NiMo [P4/mmm]; PBEsol; volume per atom 13 A^3/atom
MnFeNi [Cm]; SevenNet-0 (machine-learned potential); volume per atom 11 A^3/atom
zincblende boron monophosphide [F-43m]; PET-MAD-S 1.6+D3(BJ) (machine-learned potential); volume per atom 12 A^3/atom; vs measured: volume = 11.77 Å³/atom (diffraction)
ilmenite NiTiO3 [R-3], -2.4% uniaxial strain along [1-100]; PET-OMat-S (machine-learned potential); volume per atom 10 A^3/atom; vs measured: unstrained NiTiO3 (R-3): volume = 10.11 Å³/atom (diffraction)
PbZrO3 [Pm-3m], at 5 GPa; PET-MAD-S 1.6 (machine-learned potential); volume per atom 14 A^3/atom; vs measured: PbZrO3 (Pbam) at ambient pressure: volume = 14.25 Å³/atom (300 K, diffraction)
ScZn3Ag4 [Im-3m]; PBE; volume per atom 17 A^3/atom
MgZnO2 [R-3m], (0001) in-plane biaxial strain of -1.5%; PBE; volume per atom 10 A^3/atom
Au3Cu4 [Imm2]; PET-OMAD-S (machine-learned potential); volume per atom 14 A^3/atom
bcc elemental tantalum; PET-OMat-S (machine-learned potential); volume per atom 18 A^3/atom; vs measured: volume = 18.06 Å³/atom (diffraction)
Mn3Co2O5 [R-3m], (11-20) in-plane biaxial strain of -1.5%; rigid-ion Morse (force field); volume per atom 10 A^3/atom
In3GaSe2S2 [P3m1], (0001) in-plane biaxial strain of -1.2%; PET-OMat-S+D3(BJ) (machine-learned potential); volume per atom 26 A^3/atom
MoCoP2 [P-3m1]; PBE; volume per atom 13 A^3/atom
CeMg2Si2-type BaPd2As2; r²SCAN; volume per atom 22 A^3/atom
indium monobismuthide (InBi) [Pmmn]; PBEsol; volume per atom 29 A^3/atom; vs measured: InBi (P4/nmm): volume = 29.88 Å³/atom (diffraction)
Sn6Ge3Si [R3m], (0001) in-plane biaxial strain of +0.8%; GFN1-xTB (tight binding); volume per atom 30 A^3/atom
ScNbSn4 [I422], (110) in-plane biaxial strain of +0.75%; MACE-MPA-0 (machine-learned potential); volume per atom 24 A^3/atom
cubic strontium titanium trioxide [Pm-3m], (001) in-plane biaxial strain of +1.5%; PET-OMAD-S (machine-learned potential); volume per atom 12 A^3/atom; vs measured: unstrained SrTiO3 (Pm-3m): volume = 11.91 Å³/atom (diffraction)
Sr2ZrNbO6 [P4/m]; PBEsol; volume per atom 13 A^3/atom
Al4B3P7 [Cm]; PET-OMAD-S+D3(BJ) (machine-learned potential); volume per atom 16 A^3/atom
WMoS2Se2 [Cm]; PBE+D3(BJ); volume per atom 19 A^3/atom
Li3TlV2O6 [Pc]; PBE+U; volume per atom 13 A^3/atom
L10 CoPt; PET-OMat-S (machine-learned potential); volume per atom 13 A^3/atom; vs measured: volume = 13.34 Å³/atom (diffraction)
gallium mononitride (GaN) [P6_3/mmc]; rev-vdW-DF2; volume per atom 16 A^3/atom; vs measured: GaN (P63mc): volume = 11.52 Å³/atom (diffraction)
Ni4B3 [C2/c], (001) in-plane biaxial strain of -1%; LDA; volume per atom 8 A^3/atom; vs measured: unstrained Ni4B3 (C2/c): volume = 8.52 Å³/atom (diffraction)
SnCuO2 [P4mm]; PBE+D3; volume per atom 16 A^3/atom
InGa2AlO6 [R3], -3% uniaxial strain along [1-100]; MACE-MPA-0 (machine-learned potential); volume per atom 10 A^3/atom
In2SeS [P-6m2]; SevenNet-l3i5+D3(BJ) (machine-learned potential); volume per atom 28 A^3/atom
ZrSi2NbN4 [Cmmm]; PBEsol; volume per atom 11 A^3/atom
HfZrSe4 [R-3m], (0001) in-plane biaxial strain of -3%; PBEsol; volume per atom 21 A^3/atom
Ru2IrNi [P2/m], at a pressure of 10 GPa; PBE; volume per atom 13 A^3/atom
CdHgTe2 [P3m1]; PBE; volume per atom 36 A^3/atom
Ruddlesden-Popper Sr3Fe2O6 [I4/mmm], +1.2% biaxial strain in the (110) plane; PBE; volume per atom 14 A^3/atom